[DFT-PBEsol] monoclinic ordered GaP₀.₅As₀.₅ (space group No. 8): unit-cell edge length a = 13.18 Å, lattice constant b = 3.915 Å, length of lattice vector c = 11.13 Å, density = 4.727 g cm⁻³, average nearest-neighbor distance = 2.360 Å, angle β between the conventional lattice vectors a and c = 115.8 deg
[DFT-r2SCAN] monoclinic Ga₂Al₂SnO₈ (space group No. 12): unit-cell edge length a = 11.96 Å, lattice constant b = 3.054 Å, length of lattice vector c = 9.467 Å, density = 5.048 g cm⁻³, average nearest-neighbor distance = 1.839 Å, angle β between the conventional lattice vectors a and c = 123.2 deg
[DFT-PBEsol] orthorhombic Cu₅NiSn₂ (space group No. 38), at 7.5 GPa: unit-cell edge length a = 4.202 Å, lattice constant b = 5.293 Å, length of lattice vector c = 9.307 Å, density = 9.849 g cm⁻³, average nearest-neighbor distance = 2.541 Å, distance from copper to the closest atom in its first coordination shell = 2.497 Å
[DFT-PBEsol] hexagonal Ba₃SrNb₂O₉ (space group No. 194), +0.75% uniaxial strain along [1-100]: unit-cell edge length a = 6.018 Å, length of lattice vector c = 15.83 Å, density = 5.574 g cm⁻³, average nearest-neighbor distance = 2.152 Å, distance from oxygen to the closest atom in its first coordination shell = 1.875 Å, first-shell O bond distance (max.) = 2.158 Å; vs experimental value: unstrained Ba3SrNb2O9 (P63/mmc): a = 6.064, c = 15.38 Å (diffraction)
[r2SCAN+D3(BJ)] monoclinic TiSn₃Se₈ (space group No. 12), +2% biaxial strain in the (100) plane: unit-cell edge length a = 24.78 Å, lattice constant b = 3.838 Å, length of lattice vector c = 6.719 Å, density = 5.581 g cm⁻³, average nearest-neighbor distance = 2.672 Å, distance from tin to the closest atom in its first coordination shell = 2.716 Å
[DFT-PBE] orthorhombic CsYCdSe₃ (space group No. 63): unit-cell edge length a = 4.302 Å, lattice constant b = 16.36 Å, length of lattice vector c = 11.21 Å, density = 4.809 g cm⁻³, average nearest-neighbor distance = 2.865 Å, distance from cadmium to the closest atom in its first coordination shell = 2.622 Å; vs experimental value: a = 4.239, b = 15.819, c = 11.064 Å (153 K, diffraction, on the paper's own axes), density 5.114 g/cm³ (orthorhombic, 153 K, calculated from X-ray cell)
[DFT (LDA)] cubic K₃Sb (space group No. 225), at 3 GPa: unit-cell edge length a = 7.838 Å, density = 3.297 g cm⁻³, average nearest-neighbor distance = 3.394 Å, distance from antimony to the closest atom in its first coordination shell = 3.394 Å, first-shell Sb bond distance (max.) = 3.394 Å, relative change in volume ΔV/V0 = -12.34 %; vs experimental value: K3Sb (Fm-3m) at ambient pressure: a = 8.49 Å; K3Sb (cubic, Fm-3m) at ambient pressure: density 2.59 g/cm³ (X-ray density)
[PBE+U] monoclinic MgV₂F₁₀ (space group No. 12): unit-cell edge length a = 8.543 Å, lattice constant b = 6.380 Å, length of lattice vector c = 7.719 Å, angle β between the conventional lattice vectors a and c = 117.0 deg
[PBE+D3(BJ)] trigonal HfZr₂S₅Se (space group No. 156): unit-cell edge length a = 3.640 Å, length of lattice vector c = 17.36 Å, density = 5.003 g cm⁻³, average nearest-neighbor distance = 2.564 Å, distance from hafnium to the closest atom in its first coordination shell = 2.544 Å, first-shell Hf bond distance (max.) = 2.545 Å
[DFT (LDA)] tetragonal ordered Al₀.₅In₀.₅Sb (space group No. 115), -0.75% uniaxial strain along [001]: unit-cell edge length a = 4.463 Å, length of lattice vector c = 6.232 Å, density = 5.155 g cm⁻³, average nearest-neighbor distance = 2.695 Å, distance from aluminum to the closest atom in its first coordination shell = 2.667 Å, first-shell Al bond distance (max.) = 2.667 Å
[DFT-r2SCAN] RbAgO (space group I4/mmm), started as I4/mmm: unit-cell edge length a = 10.05 Å, length of lattice vector c = 5.802 Å, density = 4.748 g cm⁻³, average nearest-neighbor distance = 2.310 Å, minimum Ag–neighbor distance d_min = 2.052 Å; vs experimental value: a = 10.025, c = 5.67 Å
[DFT-PBEsol] high quartz (SiO₂), +0.75% uniaxial strain along [1-100]: unit-cell edge length a = 5.113 Å, length of lattice vector c = 5.545 Å, density = 2.394 g cm⁻³, average nearest-neighbor distance = 1.618 Å, distance from silicon to the closest atom in its first coordination shell = 1.617 Å, first-shell Si bond distance (max.) = 1.618 Å; vs experimental value: unstrained SiO2 (high-temperature quartz, P6222): a = 5, c = 5.46 Å (high-temperature phase, above 573 C); unstrained SiO2 (β-quartz, P6222): density 2.53 g/cm³ (high-temperature phase)
[DFT-PBEsol] cubic ordered HgTe₀.₂₅Se₀.₇₅ (space group No. 215): unit-cell edge length a = 6.241 Å, density = 7.973 g cm⁻³, average nearest-neighbor distance = 2.690 Å, distance from selenium to the closest atom in its first coordination shell = 2.676 Å, first-shell Se bond distance (max.) = 2.676 Å
[DFT-PBE] Cd2SeTe (space group P-6m2), at 1.5 GPa: unit-cell edge length a = 4.154 Å, length of lattice vector c = 6.866 Å, density = 6.981 g cm⁻³, average nearest-neighbor distance = 2.924 Å, distance from tellurium to the closest atom in its first coordination shell = 3.003 Å, first-shell Te bond distance (max.) = 3.003 Å
[DFT-PBE] orthorhombic ZrMoPBr (space group No. 25): unit-cell edge length a = 3.372 Å, lattice constant b = 3.547 Å, length of lattice vector c = 7.224 Å, density = 5.729 g cm⁻³, average nearest-neighbor distance = 2.613 Å
[DFT-PBEsol] rhombohedral InAl₃P₂As₂ (space group No. 160), at 2 GPa: unit-cell edge length a = 3.981 Å, length of lattice vector c = 77.95 Å, density = 3.795 g cm⁻³, average nearest-neighbor distance = 2.397 Å, distance from indium to the closest atom in its first coordination shell = 2.481 Å, first-shell In bond distance (max.) = 2.601 Å
[DFT-r2SCAN] monoclinic K₆Si₂O₇ (space group No. 14), +0.8% uniaxial strain along [010]: unit-cell edge length a = 6.422 Å, lattice constant b = 8.942 Å, length of lattice vector c = 10.83 Å, density = 2.625 g cm⁻³, average nearest-neighbor distance = 2.058 Å, distance from silicon to the closest atom in its first coordination shell = 1.625 Å
[PBE+U] Li3V3ZnO8 (space group C2/m): unit-cell edge length a = 10.36 Å, lattice constant b = 5.835 Å, length of lattice vector c = 5.991 Å, angle β between the conventional lattice vectors a and c = 124.9 deg
[DFT-PBEsol] tetragonal Fe₂Pt₃Pd₃ (space group No. 99): unit-cell edge length a = 3.840 Å, length of lattice vector c = 7.679 Å, density = 14.90 g cm⁻³, average nearest-neighbor distance = 2.708 Å, distance from palladium to the closest atom in its first coordination shell = 2.704 Å, first-shell Pd bond distance (max.) = 2.720 Å
[rev-vdW-DF2] monoclinic WMo₃S₃Te₅ (space group No. 6): unit-cell edge length a = 5.830 Å, lattice constant b = 3.393 Å, length of lattice vector c = 13.95 Å, density = 7.262 g cm⁻³, average nearest-neighbor distance = 2.542 Å, angle β between the conventional lattice vectors a and c = 92.20 deg
[DFT-PBEsol] ferroelectric orthorhombic HfO₂, -0.8% uniaxial strain along [010]: unit-cell edge length a = 5.221 Å, lattice constant b = 4.958 Å, length of lattice vector c = 5.032 Å, density = 10.73 g cm⁻³, average nearest-neighbor distance = 2.045 Å, distance from oxygen to the closest atom in its first coordination shell = 2.015 Å; vs experimental value: unstrained HfO2 (phase not stated): density 10.2 g/cm³
[PBE+U] monoclinic Bi₅FeTi₃O₁₅ (space group No. 8): unit-cell edge length a = 5.709 Å, lattice constant b = 5.545 Å, length of lattice vector c = 20.85 Å, angle β between the conventional lattice vectors a and c = 97.20 deg
[DFT-r2SCAN] orthorhombic HfWO₅ (space group No. 31): unit-cell edge length a = 3.836 Å, lattice constant b = 3.925 Å, length of lattice vector c = 13.21 Å, density = 7.388 g cm⁻³, average nearest-neighbor distance = 1.889 Å, distance from tungsten to the closest atom in its first coordination shell = 1.765 Å
[DFT-PBEsol] rhombohedral Li₂TaNbO₆ (space group No. 146), +1.5% biaxial strain in the (11-20) plane: unit-cell edge length a = 5.184 Å, length of lattice vector c = 14.00 Å, density = 5.939 g cm⁻³, average nearest-neighbor distance = 1.931 Å, distance from niobium to the closest atom in its first coordination shell = 1.887 Å, first-shell Nb bond distance (max.) = 2.136 Å